Computed values

With LDA, we obtain for a S-for-B substitution (S$_\text{B}$) (site 1 of 2) in Sc$_3$YB$_8$ (#191) (substituted fraction x = 1/16) a DOS near E$_F$ (about ±0.4 eV) of 0.285 states/eV per atom.
Calculations on NiSrBaAsO$_6$ (#216) with PBEsol (remark: doubtful) yield a DOS near E$_F$ (about ±0.4 eV) of 0.402 states/eV per atom.
With PBE, we obtain for a neutral Ru vacancy (V$_\text{Ru}$) in ruthenium metal (36-atom simulation cell) a DOS near E$_F$ (about ±0.4 eV) of 0.839 states/eV per atom.
Calculations on Hf substituting for Zr in Zr2AlN (P63/mmc) (25% Hf) with WC yield a DOS near E$_F$ (about ±0.4 eV) of 0.366 states/eV per atom.
Calculations on ordered Hf$_{0.75}$Ti$_{1.25}$N (#38) with PBEsol yield a DOS near E$_F$ (about ±0.4 eV) of 0.484 states/eV per atom.
With PBE, we obtain for As substituting for Si (10-fold site) in CoNiSi4 (R-3m) (25% As) a DOS near E$_F$ (about ±0.4 eV) of 0.343 states/eV per atom.
Calculations on a Co-for-Cu substitution (Co$_\text{Cu}$) in Zn$_2$CuNi (#47) (biaxial ε$_∥$ = -2.4% on (010) ≡ {001}_tet, 12.5% Co) with r²SCAN (remark: doubtful: the average over energy may be far from the value at the Fermi level itself, and can even change the other way) yield a DOS near E$_F$ (about ±0.4 eV) of 0.377 states/eV per atom.
Calculations on aluminum (#12) with PBE yield a DOS near E$_F$ (about ±0.4 eV) of 0.406 states/eV per atom, a ħω_p (directional average) of 12.41 eV and a ρ$_{0λ}$ averaged over transport directions of 5.066 10⁻¹⁶ Ω m². As measured, Al (Fm-3m) has a plasma energy of 15.3 eV (Drude fit to optical data) and a product of resistivity and mean free path of 7.6 10⁻¹⁶ Ω m² (single crystal, by Fuchs' model, residual resistivity against thickness).